compound; space group; system; method; remark; result; experimental value
Hf2SSe2Te; Cm; -; PBE+D3(BJ); doubtful; electronic density of states near the Fermi level (within about 0.2 eV) 0.091 states/eV per atom; -
zirconium oxide (ZrO₂); P4₂/nmc; (101) face, slab thickness = 11.8 Å; HSE06@PBE; -; theoretical Eg (direct) 5.836 eV; ZrO2 (tetragonal, P42/nmc): smallest direct gap = 5.87 eV (film, nanostructure, 5 nm layers in Al2O3 nanolaminate, Al2O3 absorption subtracted, optical transmission and reflection)
K₃AuSi₄; Pmmn; -; r²SCAN; -; volume 29.2 Å³ per atom; -
α-quartz silicon(IV) oxide; P3₁21; -; HSE06@PBE; -; theoretical Eg (direct) 7.971 eV; SiO2 (P42/mnm): optical gap = 8.75 eV (single crystal, 290 K, optical absorption threshold)
Ge₅Si; Imm2; (010) face, slab thickness 6.0 Å, H-passivated; HSE06@PBE; -; ionization potential (IP) 5.05 eV; -
GeSi2; C2/m; -; PBE; -; "unit cell dimension a 13.04 Å; lattice constant b 3.938 Å; c-axis lattice parameter 5.562 Å; D_calc 3.311 g cm⁻³; mean nearest-neighbour distance 2.386 Å; angle between the a and c axes of the conventional cell 115.2 deg"; -
RuNi; R-3m; neutral B interstitial, 32-atom cell; r²SCAN; -; electronic density of states near the Fermi level (within about 0.4 eV) 1.246 states/eV per atom; -
Hf₂Zr₂Se₃S₅; -; two-dimensional crystal; HSE06@PBE; -; electron affinity χ 4.79 eV; -